DFT results

compound & symmetry & system & functional & calculated band gap [eV] & measured \\
\hline
TaNbReB & Cmcm & - & DFT (r2SCAN) & 0.0 & - \\
KMo$_2$Br$_5$F$_2$ & C2 & - & hybrid DFT (HSE06) & 3.4 & - \\
CaMg$_8$O$_9$ & Immm & - & hybrid DFT (HSE06) & 6.2 & - \\
Li$_5$Cr$_3$O$_8$ & P4$_3$2$_1$2 & - & r²SCAN+U & 0.3 & - \\
TiHg & P4/mmm & - & DFT (r2SCAN) & 0.0 & - \\
Tl2Bi2SnS6 & P-31m & - & hybrid DFT (HSE06) & 0.5 & - \\
Cs$_2$PtHg & Fm$\bar{3}$m & - & DFT (PBE) & 0.4 & - \\
RbP$_3$O$_8$ & C2 & - & DD-r²SCANH with spin-orbit coupling & 10.2 & - \\
3R-ZnIn$_2$S$_4$ & - & - & HSEsol & 1.1 & band gap = 2.86 eV (300 K, direct, allowed, optical) \\
Cs$_2$P$_3$ & Fmmm & - & HSEsol & 1.4 & - \\
CsCuZnP$_4$ & I$\bar{4}$m2 & nonmagnetic calculation & DFT (r2SCAN) & 0.0 & - \\
NaAgI2 & P3m1 & - & hybrid DFT (HSE06) & 3.2 & - \\
α-AuSe & - & - & hybrid DFT (HSE06) & 0.0 & AuSe (β, C2/m): band gap = 0.7 eV (bulk) \\
La$_2$MoN$_4$ & P2$_1$ & - & r²SCAN+rVV10 & 2.3 & - \\
SrRuO$_4$ & I4$_1$/a & - & DFT (r2SCAN) & 0.9 & - \\
IrSi$_3$As$_3$ & Cm & - & hybrid DFT (HSE06) & 1.5 & band gap = 1.2 eV (powder, diffuse reflectance) \\
CaGdRuH$_6$ & F$\bar{4}$3m & - & DFT (r2SCAN) & 0.0 & - \\
KCuGaF$_6$ & P4mm & - & DFT (r2SCAN) & 1.2 & - \\
Cs2CaBr4 & I4/mmm & - & hybrid DFT (HSE06) & 5.5 & - \\
YPtSi & Pnma & - & DFT (PBE) & 0.0 & - \\
KSiBO$_4$ & Cm & - & DD-r²SCANH & 9.4 & - \\
AlSi$_2$P$_5$ & Pmmn & - & hybrid DFT (HSE06) & 0.6 & - \\
ThCl4 & I41/amd & start: HSE06 & GW (G₀W₀@HSE06) & 7.0 & - \\
SrI$_2$ & Fm$\bar{3}$m & - & r²SCANh & 4.2 & - \\